Simulation summary

We ran r²SCAN on Ir₂FeMg (P4/mmm) and found that its formation energy is -0.28 eV per atom.
We ran r²SCAN on Li2Cu2Mg2PH4Br9 (P1) and found that its formation energy is -0.96 eV per atom.
When ordered Tl₄Al₂SiTe₁.₅Se₅.₅ (P1) is calculated with r2SCAN+rVV10, the formation energy is -0.64 eV per atom.
When Nb₂MgO₆ (P3̄1m) is calculated with HSE, the formation energy is -2.73 eV per atom. When Nb2MgO6 (Pbcn) is measured, the formation enthalpy is -2576 kJ/mol, or -2.966 eV/atom (powder, DSC heat of reaction of MgO with Nb2O5).
We ran r²SCAN on Al₂RuCo (Fm3̄m) and found that its formation energy is -0.64 eV per atom.
When Ca2CdAs2 (Cmc21) is calculated with r²SCAN, the formation energy is -1.12 eV per atom.
When ZrAl₂MgN₄ (R3̄m) is calculated with r²SCAN, the formation energy is -1.44 eV per atom.
When MoO(OH) (Pnma) is calculated with r2SCAN+U, the formation energy is -1.64 eV per atom.